First-principles data

Calculations on Cd2Zn8Te3S3Se4 (space group #6) with PET-OMat-S (machine-learned potential) yield a ΔEf of -0.61 eV per atom.

With PBEsol, we obtain for rutile hafnium(IV) oxide a volume per atom of 12.3 Å³/atom. Experiment gives HfO2 (P21/c) a volume of 11.53 Å³/atom (diffraction).

With r2SCAN, we obtain for a C_N center (site 2 of 6) in Ga4ScAlN6 (space group #8) (1 out of 18) a total spin magnetic moment of the cell of 1 Bohr magnetons and a maximum atom-resolved spin moment of 0.455 Bohr magnetons.

Calculations on the (001) surface plane of Sc5N4P (space group #87) (thickness t = 4.8 Å) with PBE yield an E_vac − E_CBM of 3.69 eV.

Calculations on a Vac_S[0] center in Ge2STe (space group #6) (biaxially strained by +0.8% in the (001) plane (ordered-cell indices), supercell of 32 atoms) with r2SCAN yield a computed largest gap near EF of 0.383 eV and a computed gap between the highest occupied and lowest unoccupied levels of 0.383 eV.

Calculations on Cd2ZnTe3 (space group #156) with PET-MAD-S 1.6+D3(BJ) (machine-learned potential) yield a ΔEf of -0.53 eV per atom.

Calculations on As substituting for Si in TiPtSi (space group Pnma) (12.5% As) with r2SCAN yield a cell parameter a of 6.368 Å, a unit-cell parameter b of 3.805 Å, a unit cell dimension c of 7.375 Å, an average distance from the dopant site to its 9 nearest neighbors of 2.630 Å and a volume change per atom of 0.798 %.

Calculations on the (11-20) surface plane of NaBiSSe (space group #160) (thickness t = 6.1 Å) with r2SCAN+D4 yield a computed energy gap of 0.88 eV.

With PBEsol0, we obtain for the (001) surface plane of InScAl2O6 (space group #14) (thickness t = 10.3 Å) a computed direct band gap of 4.020 eV.

Calculations on PbSi5 (space group #12) with PET-OMat-S (machine-learned potential) yield a volume per atom of 23.3 Å³/atom.

Calculations on an Al_Si center in TaGeSi (space group #153) (Al doping level: 11.1%) with PBE yield a density of electronic states g(E) within roughly 0.4 eV on either side of the Fermi level of 0.304 states/eV per atom.

Calculations on HfZr2TiN4 (space group #65) with WC yield a ΔEf of -1.88 eV per atom.

With vdW-DF-cx, we obtain for a Li_Ga center in YGa2 (space group #191) (1 out of 16) a density of electronic states g(E) within roughly 0.4 eV on either side of the Fermi level of 0.427 states/eV per atom.

With HSE06, we obtain for Mg4HfTiO8 (space group #12) a computed largest gap near EF of 4.609 eV and a computed gap between the highest occupied and lowest unoccupied levels of 4.609 eV.

With r2SCAN, we obtain for the (110) surface plane of KHg2 (space group #74) (thickness t = 6.5 Å) a specific surface energy of 0.31 J/m^2.

With Stillinger-Weber (force field), we obtain for Zn5S2Se2Te (space group R3m) (remark: without LO-TO splitting) an ω_max(Γ) of 446 1/cm.

With PBEsol, we obtain for the (001) surface plane of ThRu2B2 (space group #70) (thickness t = 7.5 Å) a work function of 3.29 eV.

Calculations on Cd3S2Se (space group Imm2) with SCAN (remark: doubtful: it includes the strain energy of another functional's geometry) yield a ΔEf of -0.74 eV per atom.

With PBEsol, we obtain for In5PAs4 (space group R3m) a computed gap between the highest occupied and lowest unoccupied levels of 0.000 eV.

With PBE, we obtain for the (010) surface of InAlN2 (space group Pmc21) (17.4 Å film) a computed direct band gap of 1.067 eV. Experimentally, Al0.5In0.5N (alloy, wurtzite, P63mc) has an optical gap of 2.56 eV (film, sputtered on sapphire, degenerate n-type 10^20-10^21 cm-3, Burstein-Moss shifted).

With PBE+D3(BJ), we obtain for Cr substituting for Mo in MoSSe (space group P-3m1) (under -3% of biaxial strain in the (0001) plane (on the ordered crystal's own axes), 1 in 8) (remark: doubtful) a cell parameter a of 3.115 Å, a unit cell dimension c of 12.52 Å, an average distance from the dopant site to its 6 nearest neighbors of 2.370 Å and a volume change per atom of -0.358 %.

With PBEsol, we obtain for a neutral As vacancy in LiMnAs (space group P4/nmm) (24-atom cell, from the pure elements) (remark: not the ground state) an energy of formation of 3.31 eV.

Calculations on the (100) surface plane of Li2LuCl5 (space group #87) (thickness t = 8.1 Å) with RPBE (remark: doubtful: it includes the strain energy of another functional's geometry) yield a specific surface energy of 0.23 J/m^2.

With PBE, we obtain for a (010) film of PdNiGeSi (about 12 Å thick (on the ordered crystal's own axes), with Sn for the outermost Ge) a density of electronic states g(E) within roughly 0.2 eV on either side of the Fermi level of 0.493 states/eV per atom.